Calculated properties

## WHf(100) (No. 65), 8.3 Å slab
DFT (PBE) results
surface energy per unit area: 2.19 J/m²

## InSc2N3 (No. 164), neutral point defect V_N (next to 6 Sc), 24-atom simulation cell, with respect to the elemental phases
PET-MAD-S 1.6 (machine-learned potential) results
defect formation energy: 4.77 eV

## Ge2Sn3SiN8 (Cm)
DFT (PBE) results
avg. distance from Si to its 4 NNs: 1.950 Å
avg. distance from Sn to its 4 NNs: 2.119 Å

## CdHgZn2S4 (Cm), (010) surface, 7.9 Å film
PBE+D3 results
EA: 4.14 eV

## Ge2As2Te5 (No. 164), point defect Al_Ge, 1/8 substitution
DFT-LDA results
remark: doubtful: it includes the strain energy of another functional's geometry
substitution energy: -0.38 eV

## Sn2GeSi (No. 156), neutral point defect Sn_Ge (next to 1 Si and 3 Sn), 32-atom simulation cell, with respect to the elemental phases
RPBE results
remark: doubtful: it includes the strain energy of another functional's geometry
defect formation energy: 0.54 eV

## TiZrO4 (No. 13)
HSE06 hybrid DFT results
calculated energy band gap: 4.41 eV
measured: TiZrO4 (alloy, Pbcn): band gap = 3.65 eV (diffuse reflectance at room temperature)

## Sn3SSe5 (No. 8), 2D sheet, thickness 1 layer
r2SCAN+rVV10 results
remark: doubtful
EA: 5.19 eV

## In2CuAgS4 (No. 82), neutral point defect V_In (site 1 of 2), 32-atom simulation cell, with respect to the elemental phases
PET-OMat-S (machine-learned potential) results
defect formation energy: 3.28 eV

## NaGeN (No. 186)
HSE06 hybrid DFT results
calculated energy band gap: 2.45 eV

## TiZr2HfSi4 (No. 6), neutral point defect V_Ti, 32-atom simulation cell, with respect to the elemental phases
DFT (PBEsol) results
defect formation energy: 3.55 eV

## Zn3CdO4 (No. 8), neutral point defect V_Cd (site 2 of 2), 32-atom simulation cell, with respect to the elemental phases
DFT (PBE) results
defect formation energy: 4.39 eV

## GaInN2(11-20) (No. 156), 8.3 Å slab
HSE06@PBE results
calculated energy band gap: 1.78 eV
measured: In0.5Ga0.5N (alloy, wurtzite, P63mc): band gap = 1.75 eV (film, 295 K, optical absorption)

## Ti2SiTe6 (No. 12)
PET-OMat-S (machine-learned potential) results
formation energy per atom: -0.46 eV/atom

## W2Nb(100) (No. 139), 4.8 Å slab
DFT (PBE) results
mean NN distance: 2.652 Å
separation of the film's two opposite outermost atomic planes: 3.196 Å
smallest interatomic separation: 2.618 Å

## OsMnTi2 (No. 225), point defect Zn_Mn, 1/8 substitution
DFT (PBE) results
substitution energy: 0.19 eV

## 4H-SiC (P63mc), In substituting for Si (site 1 of 2), under +1% of biaxial strain in the (0001) plane, 1 in 16
DFT (PBEsol) results
calculated largest energy gap near the Fermi level: 1.576 eV
calculated gap between the highest occupied and lowest unoccupied levels: 0.000 eV
measured: undoped SiC (4H, P63mc): band gap = 3.3 eV (indirect)

## calcite-type GaBO3, point defect Si_B, 1/8 substitution
r2SCAN meta-GGA results
substitution energy: 3.26 eV

## PdNi2 (Immm), (100) surface, 4.0 Å film
DFT (PBE) results
magnetic moment: 0.64 Bohr magnetons per atom

## GaAlPSb (R3m), Ge substituting for P, 1 in 7
DFT-LDA results
DOS within ~0.4 eV of EF: 0.130 states/eV per atom

## fluorite-type Al2Pt, neutral point defect V_Pt, 48-site supercell
DFT (PBEsol) results
remark: doubtful
DOS within ~0.4 eV of EF: 0.376 states/eV per atom

## Ru6NbTa (No. 123), point defect Ag_Ru (next to 8 Ru and 4 Ta), 1/24 substitution
r2SCAN meta-GGA results
DOS within ~0.4 eV of EF: 1.026 states/eV per atom

## ZB GaAs(110), 6.1 Å slab
DFT (PBEsol) results
valence band maximum below the vacuum level: 5.03 eV
measured: ionisation energy = 5.4 eV (single crystal, (110) face, cleaved surface, photoelectric yield spectra)

## Pb3SSe2 (Immm), (010) surface, 6.0 Å film
PBE0@PBE results
calculated minimum direct energy gap: 2.684 eV